Computed values

With r2SCAN+SOC, we obtain for Si3CSn2 in Cm, #8 a heat of formation of 0.3 eV per atom.
Calculations on a Ge substitutional on As in K2NaInAs2 in C2/c, #15 (1 in every 8 substituted) with DFT-r2SCAN yield a calculated largest gap near E_F of 0.510 eV and a calculated energy of the lowest unoccupied state relative to the highest occupied state of 0.510 eV.
Calculations on Cr substituting for Co in CoPtF6 in R-3 (1 in 4) with DFT-HSE06 yield a calculated energy of the lowest unoccupied state relative to the highest occupied state of 0.000 eV, a net μ_spin per cell of 11 μB and a maximum atom-resolved spin moment of 2.773 μB.
With r2SCAN+D3(BJ)-ATM, we obtain for a neutral Ta antisite on the W site in TaWMo2 in P4/mmm, #123 (32-atom host supercell, chemical potentials taken from the elemental phases) a ΔE_f of -0.3 eV.
Calculations on the (001) surface of CoCu3Sn6 in P21/c (4.6 Å film) with DFT (LDA) yield a DOS within ~0.2 eV of E_F of 0.660 states/eV per atom.
With DFT-HSE06, we obtain for the (11-20) face of HfPo in P6_3/mmc, #194 (slab thickness = 3.7 Å) (remark: doubtful: it includes the strain energy of another functional's geometry) a specific surface energy of 0.7 J m⁻².
Calculations on the (100) face of LaZn3Si in I4mm, #107 (slab thickness = 6.2 Å) with DFT-HSE06 yield a calculated electronic band gap of 0.0 eV.
With DFT-r2SCAN, we obtain for a neutral Si vacancy (4-fold site) in Ba2MgAu4Si3 in P-4m2 (40-atom cell, from the pure elements) a ΔE_f of 1.0 eV.
Calculations on Ta2PtAl3 in R-3m, #166 with DFT (LDA) yield a DOS within ~0.4 eV of E_F of 0.486 states/eV per atom.
With HISS, we obtain for the (100) face of In3BiTe4 in I4/mmm, #139 (slab thickness = 6.2 Å) (remark: doubtful) a DOS within ~0.2 eV of E_F of 0.319 states/eV per atom.
Calculations on the (100) surface of Y2ZrCo2 in Immm (5.6 Å film) with DFT-r2SCAN yield a DOS within ~0.2 eV of E_F of 1.066 states/eV per atom.
With HISS, we obtain for the (001) face of Pd4Ag in Immm, #71 (slab thickness = 20.8 Å) a DOS within ~0.2 eV of E_F of 0.819 states/eV per atom.
Calculations on delafossite AgAlO2 in R-3m with DFT-PBEsol yield a calculated largest gap near E_F of 1.501 eV and a calculated energy of the lowest unoccupied state relative to the highest occupied state of 1.501 eV. As measured, it has a band gap of 3.2 eV (3-layer polytype, powder, diffuse reflectance).
With DFT (LDA), we obtain for the (10-11) surface of hexagonal ZrO in P-62m (5.2 Å film) (remark: doubtful: it includes the strain energy of another functional's geometry) a specific surface energy of 1.9 J m⁻².
With DFT-r2SCAN, we obtain for the (10-10) face of GdPdSb in P6_3mc, #186 (slab thickness = 15.8 Å) a total magnetic moment per atom of 2.3 μB per atom.
With MACE-MPA-0 (machine-learned potential), we obtain for neutral interstitial Sr in Sr3Gd4O9 in R3, #146 (32-atom host supercell, chemical potentials taken from the elemental phases) a ΔE_f of 0.7 eV.